Simulation summary

- triclinic RuTi7Si8O28 (space group P1, triclinic): r2SCAN+U V/N 11 Å3/atom
- monoclinic Al7GaN8 (space group Cm, monoclinic): DFT-r2SCAN V/N 11 Å3/atom
- monoclinic SiTeS (space group P21/c, monoclinic): r2SCAN+rVV10 V/N 29 Å3/atom
- monoclinic SnZnAg2TeS3 (space group Cm, monoclinic): r2SCAN+rVV10 V/N 24 Å3/atom
- monoclinic AgB26N27 (space group Cm, monoclinic): r2SCAN+rVV10 V/N 9 Å3/atom
- orthorhombic Au3Ca2As (space group Fmmm, orthorhombic): DFT-r2SCAN V/N 23 Å3/atom
- C40 VSi2 (space group P6422): DFT-r2SCAN V/N 12 Å3/atom; vs measured: volume = 12.82 Å³/atom (diffraction)
- trigonal LuPr7Cs24Sb16O48 (space group P-3m1, trigonal): DFT-r2SCAN V/N 23 Å3/atom
- tetragonal InCu2Th2 (space group P4/mbm, tetragonal): DFT-r2SCAN V/N 23 Å3/atom
- orthorhombic Ir5Rh (space group Cmmm, orthorhombic): DFT-r2SCAN V/N 14 Å3/atom
- tetragonal ReSn8Mg7Cu16Te32 (space group I-42m, tetragonal): r2SCAN+rVV10 V/N 29 Å3/atom
- cubic AlBi25O40 (space group P23, cubic), spin-paired calculation: DFT-r2SCAN V/N 16 Å3/atom
- Ti4N3 (space group P63mc): r2SCAN+rVV10 V/N 11 Å3/atom
- rhombohedral ZrHfCN (space group R3m, rhombohedral): DFT-r2SCAN V/N 12 Å3/atom
- monoclinic Mo4Ca7O19 (space group C2/m, monoclinic): DFT-r2SCAN V/N 12 Å3/atom
- orthorhombic CuSr2F6 (space group Cmce, orthorhombic): r2SCAN+U V/N 15 Å3/atom; vs measured: volume = 14.88 Å³/atom (diffraction)
- monoclinic Ba4MgC4N8F2 (space group P21/c, monoclinic): DFT-HSE06 V/N 15 Å3/atom
- ZrNi2Si3 (space group I4/mmm): DFT-r2SCAN V/N 14 Å3/atom
- orthorhombic AlCdSbSe (space group Pca21, orthorhombic): r2SCAN+rVV10 V/N 28 Å3/atom
- hexagonal Ta5N6 (space group P63/mcm, hexagonal): DFT-PBEsol V/N 11 Å3/atom; vs measured: volume = 10.92 Å³/atom (diffraction)
- orthorhombic ZrNiTe2 (space group Cmce, orthorhombic): r2SCAN+rVV10 V/N 25 Å3/atom
- tetragonal Ti3La2Na2O10 (space group I4/mmm, tetragonal): DFT-r2SCAN V/N 12 Å3/atom; vs measured: volume = 12.36 Å³/atom (diffraction)
- orthorhombic Pt8Ca2Si (space group Amm2, orthorhombic): DFT-r2SCAN V/N 18 Å3/atom
- trigonal Bi2Ge2S5 (space group P-3m1, trigonal): r2SCAN+D4 V/N 24 Å3/atom
- trigonal Co3MnGe2 (space group P-3m1, trigonal): DFT-r2SCAN V/N 12 Å3/atom
- monoclinic Ga21Ni10Ho4 (space group C2/m, monoclinic): DFT-r2SCAN V/N 15 Å3/atom; vs measured: volume = 15.07 Å³/atom (diffraction)
- triclinic Cr8Sc7SrTe8O48 (space group P-1, triclinic): r2SCAN+U V/N 11 Å3/atom
- orthorhombic CoCu2LaBa2O7 (space group Pmmm, orthorhombic): DFT-r2SCAN V/N 14 Å3/atom
- orthorhombic Nb3Ti5 (space group Pmm2, orthorhombic): DFT-r2SCAN V/N 18 Å3/atom
- hexagonal ZrBaO3 (space group P63/mmc, hexagonal): DFT-r2SCAN V/N 15 Å3/atom; vs measured: ZrBaO3 (Pm-3m): volume = 14.73 Å³/atom (diffraction)
- tetragonal AlRh4Mg3 (space group P4/mmm, tetragonal): DFT-r2SCAN V/N 14 Å3/atom
- Ga36PN35 (space group P3m1): r2SCANh V/N 11 Å3/atom